Simulation summary

r2SCAN+D3(BJ) predicts that thallium-site platinum in trigonal BaTlAs (space group #156) (1 in 9) has a computed widest gap near the Fermi level of 0.858 eV and a computed gap between filled and empty levels of 0.000 eV.
HSE06 predicts that a neutral Al-on-Ga antisite (site 3 of 4) in Ga2AlN3 (space group Pm) (24-atom cell) has a computed widest gap near the Fermi level of 3.873 eV and a computed gap between filled and empty levels of 3.873 eV. When Ga2AlN3 (alloy, P63mc) is measured, the band gap is 4.09 eV (film, photoluminescence peak).
r2SCAN+D4 predicts that a neutral Cu interstitial in FrLiPo (space group P4/nmm) (24-atom cell) has a computed widest gap near the Fermi level of 0.624 eV and a computed gap between filled and empty levels of 0.000 eV.
HSE06 predicts that neutral antimony on the aluminum site in orthorhombic ordered In$_{0.75}$Al$_{0.25}$P$_{0.5}$Sb$_{0.5}$ (space group #35) (32-atom cell) has a computed widest gap near the Fermi level of 0.622 eV and a computed gap between filled and empty levels of 0.622 eV.
HSE06 predicts that triclinic CuZn$_2$P$_2$O$_8$ (space group #2) (remark: doubtful) has a computed widest gap near the Fermi level of 3.936 eV.
PBEsol gives Te substituting for Br in CsGeBiBr6 (space group P312) (1 in 18) a computed widest gap near the Fermi level of 1.816 eV and a computed gap between filled and empty levels of 0.445 eV.
r2SCAN+D4 predicts that a neutral Te vacancy (next to 3 Be and 1 Zn) in Be3HgZn2Te6 (space group P3m1) (36-atom cell) has a computed widest gap near the Fermi level of 0.832 eV and a computed gap between filled and empty levels of 0.832 eV.
DD-PBE0 predicts that chalcopyrite CGSe (space group #122) has a computed widest gap near the Fermi level of 0.880 eV and a computed gap between filled and empty levels of 0.880 eV. In the lab, it shows a band gap of 1.68 eV (chalcopyrite).
r2SCAN gives a neutral sulfur vacancy (site 6 of 7) in triclinic ordered Mg$_{0.125}$Zn$_{0.875}$S$_{0.875}$Te$_{0.125}$ (space group #1) (32-atom cell) a computed widest gap near the Fermi level of 1.775 eV and a computed gap between filled and empty levels of 1.775 eV.
r2SCAN gives Te substituting for I in Rb2N3I (space group P4/mbm) (1 in 8) a computed widest gap near the Fermi level of 3.185 eV and a computed gap between filled and empty levels of 0.704 eV.
LAK predicts that tetragonal LuBi$_2$O$_4$I (space group #123) has a computed widest gap near the Fermi level of 2.124 eV and a computed gap between filled and empty levels of 2.124 eV.
r2SCAN gives a neutral phosphorus vacancy in tetragonal ordered InP$_{0.25}$As$_{0.5}$Sb$_{0.25}$ (space group #111) (32-atom cell) a computed widest gap near the Fermi level of 0.358 eV and a computed gap between filled and empty levels of 0.000 eV.
LC-ωPBE gives magnesium-site erbium in zinc blende magnesium selenide (1 in 27) (remark: doubtful) a computed widest gap near the Fermi level of 4.549 eV, a computed gap between filled and empty levels of 4.549 eV and a net spin moment of the cell of 2 μB. As measured, undoped MgSe (zincblende, F-43m) has a band gap of 4.0 eV.
HSE06 predicts that zinc-site lithium in cubic zinc dioxide (space group #205) (1 in 16) (remark: doubtful: the run may have ended in a false, metastable or unconverged electronic or spin state) has a computed widest gap near the Fermi level of 4.444 eV. In experiments on ZnO2 (Pa-3), the band gap is 4.5 eV (nanostructure, optical measurement).
HSE06 gives zirconium-site sodium in monoclinic zirconium orthogermanate (space group #15) (1 in 4) a computed widest gap near the Fermi level of 2.880 eV, a computed gap between filled and empty levels of 0.159 eV, a net spin moment of the cell of 3 μB and a largest spin moment on one atom of 0.599 μB.
HSE06 predicts that neutral yttrium on the thallium site (site 1 of 2) in rhombohedral YTl$_2$GaI$_6$ (space group #146) (30-atom cell) has a computed widest gap near the Fermi level of 1.912 eV, a computed gap between filled and empty levels of 1.183 eV, a net spin moment of the cell of 2 μB and a largest spin moment on one atom of 0.419 μB.
PBEsol predicts that a neutral Se vacancy (next to 1 Mo and 2 Nb) in a sheet of NbMo2Se6 (27-atom cell) (remark: doubtful: the moment doesn't fit the electron count, so bands are partly filled on this k-mesh) has a computed widest gap near the Fermi level of 0.816 eV and a computed gap between filled and empty levels of 0.000 eV.
HSEsol gives X1-lutetium monosilicate a computed widest gap near the Fermi level of 6.146 eV and a computed gap between filled and empty levels of 6.146 eV. Experimentally, Lu2SiO5 (C2/c) has an optical gap of 6.6 eV (8 K).
LC-ωPBE predicts that the neutral lithium interstitial in trigonal TlGeSbBr$_6$ (space group #149) (27-atom cell) has a computed widest gap near the Fermi level of 3.483 eV, a net spin moment of the cell of 1 μB and a largest spin moment on one atom of 0.138 μB.
r2SCAN gives aluminum-site cadmium in tetragonal ordered AlP$_{0.25}$As$_{0.25}$Sb$_{0.5}$ (space group #82) (1 in 16) a computed widest gap near the Fermi level of 1.327 eV and a computed gap between filled and empty levels of 0.000 eV.
DD-r2SCANH predicts that a neutral Zr vacancy (6-fold site) in Zr2N2O (space group C2/m) (30-atom cell) has a computed widest gap near the Fermi level of 0.899 eV, a computed gap between filled and empty levels of 0.561 eV, a net spin moment of the cell of 4 μB and a largest spin moment on one atom of 0.777 μB.
HSE06 gives a neutral H vacancy (site 2 of 3) in MnC6N6H8O2 (space group C2/m) (46-atom cell) a computed widest gap near the Fermi level of 2.590 eV, a computed gap between filled and empty levels of 2.590 eV, a net spin moment of the cell of 9 μB and a largest spin moment on one atom of 4.429 μB.
TPSSh predicts that trigonal Cd$_5$HgSe$_3$Te$_3$ (space group #156) has a computed widest gap near the Fermi level of 0.597 eV and a computed gap between filled and empty levels of 0.597 eV.
r2SCAN0 predicts that scheelite-type yttrium vanadate (space group #88) has a computed widest gap near the Fermi level of 5.419 eV and a computed gap between filled and empty levels of 5.419 eV. In the lab, YVO4 (I41/amd) shows a band gap of 3.7 eV (host lattice of activated phosphor).